In the lab, SrTiO3 (Pm-3m) shows a band gap of 3.2 eV (powder, photoelectrochemical photocurrent spectrum). We ran HSEsol on cubic SrTiO3 in Pm-3m and found that its calculated energy band gap is 3.23 eV.

When WMoN2 in P3m1 (-1% biaxial strain in the (10-10) plane) is calculated with revPBE, the electronic DOS in a window of about ±0.2 eV centered on the Fermi energy is 0.688 states/eV per atom, the mean magnitude of the group velocity on the Fermi surface is 3.398 10⁵ m/s, the E_strain is 3.185 meV atom⁻¹ and the mean in-plane stress σ∥ (positive = tensile) is -3.829 GPa.

When orthorhombic Cd2PbSeTe2 in Imm2, no. 44 is calculated with HSE, the calculated lowest direct bandgap is 1.550 eV.

When rhombohedral AlGaMg3O6 in R3m, no. 160 (+0.5% uniaxial strain along [0001]) is calculated with r²SCAN, the mean atomic volume is 10.8 Å³ per atom.

We ran GGA-PBE on Li6CdCl8 in Fm-3m (remark: doubtful: it includes the strain energy of another functional's geometry) and found that its E_f is -1.67 eV atom⁻¹.

When α-beryllium iodide is calculated with PBE+D3(BJ) (remark: doubtful), the directional harmonic mean hole mass ⟨1/mh*⟩⁻¹ is 0.722 m₀.

We ran PBE+D3(BJ) on Ga8Se5S3 in Cm and found that its mean atomic volume is 23.7 Å³ per atom.

We ran GGA-PBE on orthorhombic SnCo2Lu6 in Immm, no. 71 and found that its cell parameter a is 9.192 Å, its length of lattice vector b is 9.402 Å and its lattice parameter c is 9.734 Å.

As measured, Mo (Im-3m) has a density of 10220 kg/m³ (>99% pure) and a = 3.14 Å (bcc, 293 K). When Mo in Im-3m is calculated with GGA-PBE, the theoretical density is 10.07 g/cm³, the mean distance to the closest neighbouring atom is 2.740 Å, the cell parameter a is 3.163 Å and the mean distance d_avg of the 8 nearest atoms from the Mo site is 2.740 Å.

When Ga6AlP3As4 in R3m (+3% uniaxial strain along [11-20], other dimensions held) is calculated with GGA-PBEsol, the calculated lowest direct bandgap is 0.657 eV.

When cubic PtRu3 in Pm-3m, no. 221 is calculated with GGA-PBE, the electronic DOS in a window of about ±0.2 eV centered on the Fermi energy is 1.055 states/eV per atom, the mean magnitude of the group velocity on the Fermi surface is 5.825 10⁵ m/s, the isotropic shear modulus μ (Hill approximation) is 188.7 GPa, the Hill Young's modulus EH is 467.7 GPa, the c11 is 489.3 GPa and the c12 is 203.4 GPa.

When an ultrathin sheet of BiSnSbTe4 is calculated with GGA-PBE, the ionization potential (IP) is 5.08 eV.